Computed values

Within r2SCAN+U, cobalt titanium trioxide (CoTiO₃) [R-3] is found to have a V/N of 10.3 Å^3/atom. In the lab, CoTiO3 (R-3) shows a volume of 10.27 Å³/atom (diffraction).

Mn4Ni5Cu6Al [P4/mmm] was studied in r2SCAN, where its mass per unit volume equals 8.07 g/cm³, its cohesive energy (E_coh) equals 4.08 eV per atom and its total DOS at the Fermi energy equals 0.372 per eV per atom.

Within diffusion Monte Carlo on cohesion (with LDA's fixed nodes), Ba₆Si₂OS [R-3] is found to have a DMC cohesive energy of 3.80 eV per atom.

Within r2SCAN, Pt₂Au₂IrO₅ [Pmn2₁] (no spin) is found to have a V/N of 12.5 Å^3/atom.

Sb₄As₂Te₃ [P-3m1] was studied in r2SCAN+D4, where its shear modulus of elasticity equals 23 GPa and its elastic modulus (E) equals 58 GPa.

Within r2SCAN, MnRhB [P-62m] is found to have a magnetization M of 1.35 μB per atom.

HfNb₂O₅ [P-1] was studied in r2SCAN, where its calculated bandgap energy equals 0.18 eV.

Na2BeO2 [Ibam] (compare: mixture) was studied in BEEF-vdW against the same mixture relaxed again, where its formation energy from competing phases (BEEF-vdW) equals 6 meV/atom.

Within r2SCAN+U+rVV10, Mg3Co9Si16O39(CN)F9 [P1] is found to have a shear modulus of elasticity of 32 GPa and an elastic modulus (E) of 83 GPa.

Pt₃RhO₅ [P4₂/m] was studied in r2SCAN, where its mass per unit volume equals 11.38 g/cm³, its cohesive energy (E_coh) equals 4.63 eV per atom and its total DOS at the Fermi energy equals 0.335 per eV per atom.

MgSc₂ZrO₆ [R3] was studied in AFQMC on cohesion (against r2SCAN), where its AFQMC correction to the cohesive energy equals -0.01 eV per atom.

the (10-13) Hf₂ZrTaFe₈ surface [P3m1] was studied in r2SCAN, where its surface energy per unit area equals 2.59 J m⁻².

Within a test of r2SCAN+U's magnetic order (no splitting calculated), nickel(III) fluoride (NiF₃) [C2/c] (remark: not an altermagnet) is found to have an average altermagnetic splitting ⟨ΔE⟩ from HSE06 of 0.000 eV.

TlMgGaF₆ [Imma] was studied in r2SCAN, where its formation energy from the elements equals -3.04 eV per atom.

RbFeSiO₄ [P312] was studied in r2SCAN, where its magnetization M equals 0.00 μB per atom.

Within r2SCAN+U+rVV10, HfSnGeO6 [P321] (no spin) is found to have a V/N of 11.1 Å^3/atom.

RuIrSn6 [Cmce] (no spin) was studied in r2SCAN, where its mass per unit volume equals 9.31 g/cm³, its cohesive energy (E_coh) equals 4.21 eV per atom and its total DOS at the Fermi energy equals 0.515 per eV per atom.

Ba₃CS [C2/m] was studied in r2SCAN, where its formation energy from the elements equals -1.00 eV per atom.

Within r2SCAN, Fe₆CoPt [R-3m] is found to have a V/N of 12.2 Å^3/atom.

Within r2SCAN, Ba₃SrMg₄F₁₆ [Cm] is found to have a V/N of 14.2 Å^3/atom.

Within r2SCAN+DMFT at 600 K with U = 4.2 eV, SrTcO₃ [Pnma] (u: 4.2, double counting: following, bands: r2scan, kelvin: 600) is found to have a DMFT magnetic-ion character of the band-edge states (lesser of the two edge values, 0 if there is no gap or a broad band defines it) of 71 %.

Within r2SCAN, TiGeO₄ [Cmcm] is found to have a magnetization M of 0.00 μB per atom.

Within r2SCAN, IrZn₄C₃ [R-3m] is found to have a mass per unit volume of 9.21 g/cm³, a signed distance to the hull of all other phases (positive above) of 1017 meV/atom, a cohesive energy (E_coh) of 3.62 eV per atom and a total DOS at the Fermi energy of 0.32 per eV per atom.

Within G₀W₀@r2SCAN, Sc2Zr4O8Se2S [P-3m1] is found to have a calculated direct–fundamental quasiparticle gap difference (G₀W₀, electron–hole interaction neglected) of 0.21 eV.

Within r2SCAN+U+rVV10, Bi₂FePdO₆ [Pm] is found to have a V/N of 13.2 Å^3/atom.

FePd₂Pt [P4/mmm] was studied in r2SCAN, where its max. atomic moment equals 3.56 μ_B, its saturation magnetization equals 0.92 T, its absolute spin polarisation at the Fermi level equals 41 % and its energy gain of the FM state over the most stable alternative spin configuration equals 28 meV per magnetic atom.

ScPtGe₂As₅ [P-1] was studied in r2SCAN+rVV10, where its mass per unit volume equals 6.46 g/cm³, its signed distance to the hull of all other phases (positive above) equals 52 meV/atom, its cohesive energy (E_coh) equals 4.28 eV per atom and its total DOS at the Fermi energy equals 0.04 per eV per atom.

Within r2SCAN, Hg-1201 (Ba₂CuHgO₄) [P4/mmm] is found to have a magnetization M of 0.00 μB per atom.

The (101) surface plane of vanadium(V) oxide arsenate (VAsO₅) [P1] was studied in r2SCAN (remark: perhaps lowered by a distortion), where its surface energy per unit area equals 0.33 J m⁻².

GdCuO₃ [R-3c] was studied in r2SCAN+U, where its formation energy from the elements equals -2.20 eV per atom.

TiMn₂Rh [P4mm] was studied in r2SCAN, where its formation energy from the elements equals -0.44 eV per atom.

Within r2SCAN+rVV10, titanium(II) telluride (TiTe) [P6₃/mmc] is found to have a formation energy from the elements of -0.78 eV per atom.